Simulation summary

- Cs1 Na1 Se1 (F-43m): DFT-PBEsol volume 39 Å³/atom [experiment: Cs1 Na1 Se1 (P4/nmm): volume 33.56 Å³/atom (diffraction)]
- Br3 Cs2 I3 Sn1 (Fmm2), biaxially strained by -1.2% in the (100) plane: DFT-PBE volume 44 Å³/atom
- Se1 Te2 Zn3 (Imm2): Stillinger-Weber (force field) volume 26 Å³/atom
- WTiSeTe3 (P3m1): rev-vdW-DF2 volume 25 Å³/atom
- rutile PtO2 (P4_2/mnm): DFT-PBEsol volume 11 Å³/atom
- Al1 In1 O3 (R32), biaxially strained by -4.5% in the (0001) plane: DFT-PBEsol volume 10 Å³/atom
- zircon-type ScPO4 (I41/amd), +0.5% biaxial strain in the (001) plane: PET-OMat-S (machine-learned potential) volume 11 Å³/atom [experiment: unstrained ScPO4 (I41/amd): volume 10.43 Å³/atom (diffraction)]
- B3 Ga2 P6 Sc1 (P3m1): rev-vdW-DF2 volume 16 Å³/atom
- C1 Hf2 N1 (P2/m): SevenNet-l3i5 (machine-learned potential) volume 12 Å³/atom
- beta-GaSe (P6_3/mmc), initially P63/mmc: PBE+D3(BJ) volume 25 Å³/atom [experiment: volume 24.13 Å³/atom (diffraction)]
- Ga3Al2InN3P3 (P31m), +1.5% biaxial strain in the (11-20) plane: MS2 volume 16 Å³/atom
- Al4 S1 Se1 Te2 (Pm): MACE-MPA-0 (machine-learned potential) volume 29 Å³/atom
- Cu2ZrP2 (P-3m1), +0.8% biaxial strain in the (0001) plane: DFT-PBEsol volume 15 Å³/atom
- C15 YFe2 (Fd-3m), biaxially strained by -3% in the (111) plane: DFT-PBE volume 15 Å³/atom
- In1 Mn1 Ni2 (Fm-3m): DFT-PBE volume 14 Å³/atom [experiment: volume 14.01 Å³/atom (diffraction)]
- Nb2 O9 Pb4 (P-3m1), under 8 GPa pressure: SevenNet-0 (machine-learned potential) volume 15 Å³/atom